Calculated properties

Calculations on LaYMo2N6 (Pm) (-2.4% uniaxial strain along [001]) with MACE-MPA-0+D3(BJ) (machine-learned potential) yield a mean atomic volume of 15.4 Å³/atom. With PET-OMat-S (machine-learned potential), we obtain for GaAl2P2N (Imm2) a modulus of rigidity (Hill average) of 57.18 GPa, an E$_{VRH}$ of 144.0 GPa, an isotropic Poisson ratio (VRH) of 0.259, an empirically estimated Vickers hardness of 8.635 GPa, a v$_{L}$ (polycrystal) of 7.389 km/s and a transverse elastic wave velocity in the polycrystal of 4.212 km/s. Calculations on α-Si$_{3}$N$_{4}$ (+4.5% biaxial strain parallel to (11$\bar{2}$0)) with HSEsol yield a calculated E$_{g}$^dir of 5.835 eV. When unstrained Si3N4 (P31c) is measured, the optical gap is 5.6 eV (powder, diffuse reflectance edge). With LDA, we obtain for tetragonal Ca$_{8}$Pd$_{3}$Au (P422) a density of states within about 0.4 eV of the Fermi energy of 0.664 states/eV per atom. With GGA-PBEsol, we obtain for CdZnS2 (R3m) a mean atomic volume of 21.9 Å³/atom. With r²SCAN, we obtain for tetragonal Zr$_{3}$In$_{2}$Si (P4/mmm) a density of states within about 0.2 eV of the Fermi energy of 0.552 states/eV per atom, an orientationally averaged unscreened plasma frequency of 4.246 eV, a basal-plane Drude plasma energy ħω_p of 5.034 eV, an unscreened plasma frequency along c of 1.849 eV, a bulk resistivity × MFP, directional mean of 15.95 10⁻¹⁶ Ω m² and an ab-plane ρ × λ of 11.58 10⁻¹⁶ Ω m². With GGA-PBEsol, we obtain for frankdicksonite (BaF$_{2}$) (+0.8% biaxial strain parallel to (110)) (remark: without LO-TO splitting) a top zone-centre optical mode of 242 cm^-1. In experiments on unstrained BaF2 (fluorite, Fm-3m), the highest zone-centre phonon is 240.9 cm⁻¹ (single crystal, 300 K, Raman spectroscopy). Calculations on cubic CaBrF (F$\bar{4}$3m) with AFQMC yield a K$_{0}$ of 47 GPa.